Calculated properties

[r²SCAN] Mo2Ni intermetallic (space group I4/mcm, No. 140), +0.8% biaxial strain in the (001) plane: DOS within ~0.2 eV of EF = 0.995 states/eV per atom, energy difference ΔE with respect to the unstrained lattice = 2.315 meV atom⁻¹, mean biaxial stress (tension positive) = 3.391 GPa
[r²SCAN] ordered Cd0.5Zn0.5Te (space group Pna21, No. 33), -2.4% uniaxial strain along [001]: conduction-band effective mass = 0.10 mₑ
[r²SCAN] Y3Ir2AgIn3 intermetallic (space group P-62m, No. 189): unit-cell edge length a = 7.661 angstrom, cell parameter along the c axis = 3.853 angstrom, density ρ = 9.358 g cm⁻³, mean nearest-neighbour distance = 2.883 angstrom, minimum first-shell distance around Y = 3.008 angstrom, largest Y–ligand distance in the first coordination shell = 3.379 angstrom
[GGA-PBEsol] Mn2S3 (manganese(III) sulfide) (space group R-3c, No. 167), -1% biaxial strain in the (0001) plane: out-of-plane strain normal to (0001) = 1.036 %
[GGA-PBEsol] Ru3Ir4Co (space group Amm2), +3% uniaxial strain along [100]: DOS within ~0.2 eV of EF = 1.101 states/eV per atom, energy difference ΔE with respect to the unstrained lattice = 16.14 meV atom⁻¹, σ_uniaxial (tensile > 0) = 12.47 GPa
[r²SCAN] C4Ga4Si (space group P63mc, No. 186), +0.75% biaxial strain in the (0001) plane: calculated energy gap = 1.0 eV
[HSE] yttrium cobalt fluoride YCoF5 (space group C2/c, No. 15): formation enthalpy = -3.6 eV per atom
[HSE] ZrNb2AlC2 (space group P63/mmc): DOS within ~0.4 eV of EF = 0.233 states/eV per atom
[r2SCAN+D3(BJ)] BiS2Sb3Se2Te2 (space group Pm, No. 6), -3.6% uniaxial strain along [100]: cell volume per atom = 29 Å³ per atom
[optB88-vdW] BrCN (space group I4mm, No. 107), at 4 GPa: lowest optical phonon frequency at Γ (imaginary shown as negative) = 186.4 cm^-1
[GGA-PBEsol] ordered Mo0.5W0.5Si2 (space group P4/nmm, No. 129), -1% biaxial strain in the (001) plane: DOS within ~0.4 eV of EF = 0.117 states/eV per atom, energy difference ΔE with respect to the unstrained lattice = 4.597 meV atom⁻¹, mean biaxial stress (tension positive) = -5.370 GPa
[GGA-PBEsol] Ba3SnS4 (space group P4/mmm): cell volume per atom = 30 Å³ per atom
[r2SCAN+rVV10] C14 Laves phase Cr2Ti, at 3 GPa: cell volume per atom = 13 Å³ per atom; vs experiment: Cr2Ti (P63/mmc) at ambient pressure: volume 14.05 Å³/atom (diffraction)
[DD-r2SCANH] Si2CN4 (space group Aea2), -4.5% biaxial strain in the (010) plane: calculated energy gap = 7.1 eV
[HSE] BaK2MnO8V2 (space group P-3m1, No. 164): unit-cell edge length a = 5.727 angstrom, cell parameter along the c axis = 7.382 angstrom, density ρ = 3.962 g cm⁻³, mean nearest-neighbour distance = 1.939 angstrom; vs experiment: a = 5.734, c = 7.386 Å (293 K, diffraction)
[MACE-MPA-0 (machine-learned potential)] Be2Ge2PSbAs2 (space group P1), P1 order with 58% unlike pairs: modulus of rigidity (Hill average) = 36.11 GPa, Hill Young's modulus EH = 92.17 GPa, frequency of the highest optical mode at Γ in the computed cell = 539.4 cm^-1, energy relative to the ordered C2 structure = 18.08 meV atom⁻¹, isotropic Poisson ratio (VRH) = 0.276, longitudinal sound velocity vl (polycrystalline) = 5.007 km/s